DFT results

1. cobalt digermanide [Cmce], biaxial ε$_∥$ = +4.5%, (100) plane: DFT-r2SCAN density of states within about 0.4 eV of the Fermi level 0.482 states/eV per atom, energy relative to the unstrained cell 43.29 meV/atom, mean in-plane stress, positive in tension 10.09 GPa
2. Ta4Ni3 [P6/mmm]: MACE-MPA-0 (machine-learned potential) volume 15 Å³ per atom
3. EuCa2Sn4 [Immm]: DFT-PBEsol density of states within about 0.2 eV of the Fermi level 0.651 states/eV per atom, spin polarisation near the Fermi level 30.47 %, shear modulus (Hill average) 18.05 GPa, Young's modulus (Hill average) 47.01 GPa, largest spin moment on one atom 6.904 μB, Poisson's ratio (Hill average) 0.302
4. lanthanum tin bromide La$_2$SnBr$_2$ [R$\bar{3}$m], biaxial ε$_∥$ = -2%, (0001) plane: r2SCAN+D3(BJ) energy relative to the unstrained cell 6.077 meV/atom, mean in-plane stress, positive in tension -1.370 GPa
5. potassium sodium strontium chloride KNaSr$_2$Cl$_6$ [R3], [11$\bar{2}$0] axis strained uniaxially by +0.75%: PET-OMat-S+D3(BJ) (machine-learned potential) energy relative to the unstrained cell 0.101 meV/atom, uniaxial stress, positive in tension 0.149 GPa
6. NOSb [I2$_1$2$_1$2$_1$], [001] axis strained uniaxially by -1.5%: DFT-HSE06 volume 20 Å³ per atom
7. RbCuMnTe2 [I-4m2]: MACE-MPA-0 (machine-learned potential) volume 30 Å³ per atom
8. defect chalcopyrite cadmium aluminum selenide: DFT-r2SCAN mean electron effective mass 0.21 electron masses
9. barium nickel germanide BaNiGe$_2$ [Cmcm]: DFT-PBEsol (remark: without LO-TO splitting) highest zone-center phonon frequency 226 cm⁻¹
10. F$_2$O$_9$Pb$_2$Ti$_4$ [C2/m], biaxial ε$_∥$ = +2%, (010) plane: PBE0 calculated band gap 4.5 eV [experiment: unstrained F2O9Pb2Ti4 (C2/m): optical gap = 3.0 eV (at an unstated temperature, by diffuse reflectance spectroscopy)]
11. Li2MgSnTe4 [I-4]: DFT-r2SCAN formation energy -0.8 eV per atom
12. manganese carbodiimide [P6$_3$/mmc]: PET-OMat-S (machine-learned potential) (remark: not the ground state) formation energy -0.1 eV per atom
13. Ta-Co-Ni compound Ta$_4$CoNi [Cccm]: DFT-r2SCAN density 15.12 g/cm³, mean distance to the nearest neighbour 2.557 Å, lattice constant a 4.907 Å, lattice constant b 8.689 Å, lattice constant c 8.671 Å
14. Mg$_2$O$_3$Te$_2$Zn$_3$ [P1]: DFT (LDA) (remark: doubtful: it includes the strain energy of another functional's geometry) formation energy -1.4 eV per atom
15. neptunium monophosphide [P$\bar{6}$m2]: DFT-PBEsol lowest optical phonon at the zone centre (negative if imaginary) 227.5 cm⁻¹
16. Ga$_3$InPSb$_3$ [P3m1]: DFT-PBEsol volume 28 Å³ per atom